compound; space group; case; functional; remark; result; expt.
TaAsTe; Immm; -; DFT-PBEsol; -; formation energy -0.4 eV per atom; -
ordered AlAs0.75Sb0.25; P-4m2; -; DFT-r2SCAN; -; B0 70 GPa; -
PbGeO3; Pmmn; -; r²SCAN+rVV10; -; formation energy -1.4 eV per atom; -
AlB2-type CrB2; P6/mmm; +2% biaxial strain in the (0001) plane, other dimensions held; DFT (LDA); -; "DOS within ~0.2 eV of EF 0.940 states/eV per atom; ⟨vF⟩ 2.683 10⁵ m/s; max. atomic spin moment ms 0.000 μ_B"; CrB2 (P6/mmm): ordered moment 0.5 μB (for Cr, in a cycloidal order, by neutron scattering, on a very thin sample)
hafnium tantalum niobium carbide HfTa2NbC3; R3m; -; DFT-PBEsol; -; DOS within ~0.2 eV of EF 0.644 states/eV per atom; -
ordered Mo1.5W1.5Si; R32; -1% biaxial strain in the (0001) plane; DFT-PBEsol; doubtful; DOS within ~0.2 eV of EF 0.445 states/eV per atom; -
Mn-Pd-Ni compound MnPd2Ni6; C2/m; -; DFT-PBEsol; -; "density ρ 9.818 g/cm³; mean nearest-neighbor separation 2.468 Å; lattice constant a 10.81 Å; b lattice parameter 3.566 Å; lattice parameter c 5.727 Å; angle β between the conventional lattice vectors a and c 108.2 degrees"; -
ZnAl2O4 spinel; -; -; DFT-r2SCAN; -; median photon energy hν for optical transitions 13.02 eV; -
Re-Fe-Pt-Ni compound Re4Fe2PtNi3; P4mm; -; PET-OMat-S (machine-learned potential); -; formation energy 0.1 eV per atom; -
cadmium bromide CdBr3; C2; -; DFT-HSE06; -; "theoretical direct band gap 3.581 eV; hole conductivity effective mass (directional harmonic mean) 1.877 m0"; -
MoRuIrO6; P3m1; -3.6% biaxial strain in the (0001) plane; PET-OMat-S (machine-learned potential); -; V/N 10 Å³ per atom; -
Nb-Mo compound Nb7Mo; P4/mmm; +1.5% biaxial strain in the (110) plane, other dimensions held; r²SCAN+D3(BJ); doubtful; strain energy 9.874 meV atom⁻¹; -
CrB-type NbB; -; +2% uniaxial strain along [100], other dimensions held; DFT-PBEsol; -; "DOS within ~0.2 eV of EF 0.242 states/eV per atom; ⟨vF⟩ 5.785 10⁵ m/s; strain energy 6.649 meV atom⁻¹; uniaxial stress (tension positive) 9.463 GPa"; -
Y-Cu-Al compound Y2Cu3Al; R-3m; -; DFT-r2SCAN; -; "density ρ 6.226 g/cm³; mean nearest-neighbor separation 2.758 Å; lattice constant a 5.379 Å; lattice parameter c 12.63 Å; average Cu-site bond length (6 nearest neighbors) 2.665 Å"; -
tantalum iron phosphide Ta4FeP; P4/mcc; -2.4% biaxial strain in the (001) plane; DFT-r2SCAN; -; "power reflection coefficient at 589 nm 53.98 %; 589 nm refractive index 4.046; absorption index k at 589 nm 3.115; 193 nm refractive index 1.900; absorption index k at 193 nm 2.374"; -
C6H8N2O2; P21/c; at 1.5 GPa; DFT (LDA); -; theoretical bandgap energy 2.1 eV; -
Sc-Cu-Zn compound ScCu2Zn; P4/mmm; -; DFT-r2SCAN; -; Debye temperature from elastic constants 343.2 K; -
BiTe; P63/mmc; -; DFT-HSE06; doubtful: it includes the strain energy of another functional's geometry; E − E_rocksalt 202.7 meV atom⁻¹; -
IrCo5Al2; Amm2; -; MACE-MPA-0 (machine-learned potential); -; lowest q = 0 optical phonon frequency ν_opt (minus sign if imaginary) 72.42 1/cm; -
Al-Pt-Pd compound Al5PtPd2; I4/mmm; -; DFT-PBEsol; -; "elastic modulus C33 187.7 GPa; elastic modulus C44 65.71 GPa; ν (Hill average) 0.321; longitudinal sound speed in the polycrystalline material 5.472 km/s; shear sound speed (polycrystalline) 2.807 km/s; Debye temperature from elastic constants 384.3 K"; -
Sc3Cu2Si4; C2/m; -; DFT-PBEsol; -; V/N 16 Å³ per atom; -
Al4SnC2Se; P-6m2; -; DFT-PBEsol; -; formation energy -0.1 eV per atom; -
Mo-W compound Mo4W5; C2/m; -; PET-OMat-S (machine-learned potential); -; V/N 16 Å³ per atom; -
sodium nickel oxide Na2NiO3; C2/m; -; DFT-PBEsol; -; Debye temperature from elastic constants 600.3 K; -
W-Rh-Al compound WRh2Al; P4/mmm; -1% biaxial strain in the (100) plane; mTASK; -; "DOS within ~0.2 eV of EF 0.238 states/eV per atom; ⟨vF⟩ 7.564 10⁵ m/s"; -
Pb2Ge5SeTe6; R3m; -; MACE-MPA-0 (machine-learned potential); -; formation energy -0.2 eV per atom; -
zinc-blende ZnSe; F-43m; -; PET-MAD-S 1.6 (machine-learned potential); -; "longitudinal sound speed in the polycrystalline material 4.375 km/s; shear sound speed (polycrystalline) 2.393 km/s; Debye temperature from elastic constants 280.5 K"; longitudinal speed of sound 4.27 km/s (298 K), transverse speed of sound 2.46 km/s, Debye temperature 276 K (calorimetric, T→0 limit from published cryogenic heat capacities)
CdTi2C; R-3m; on the lattice of MgTi2C; MS0; -; "DOS within ~0.2 eV of EF 0.476 states/eV per atom; ⟨vF⟩ 3.671 10⁵ m/s"; -
SeO2; Pmc2_1; +0.75% biaxial strain in the (100) plane; PBE0; -; "threshold energy for strong absorption (10 per micrometer) 6.414 eV; power reflection coefficient at 589 nm 10.29 %; 589 nm refractive index 1.945; absorption index k at 589 nm 0.000; 193 nm refractive index 3.010; absorption index k at 193 nm 0.147"; unstrained SeO2 (P42/mbc): refractive index 1.76 (at 589 nm)
Zr3SiAs; Cmcm; -; DFT-PBEsol; -; "DOS within ~0.2 eV of EF 0.726 states/eV per atom; GH 42.74 GPa; Hill Young's modulus EH 114.9 GPa; ν (Hill average) 0.344; longitudinal sound speed in the polycrystalline material 5.402 km/s; shear sound speed (polycrystalline) 2.633 km/s"; -
sodium indium titanium fluoride NaInTiF6; P312; -; DFT-HSE06; doubtful: it includes the strain energy of another functional's geometry; formation energy -3.1 eV per atom; -
As6S2Te7; C2/m; -; rev-vdW-DF2; -; formation energy 0.0 eV per atom; -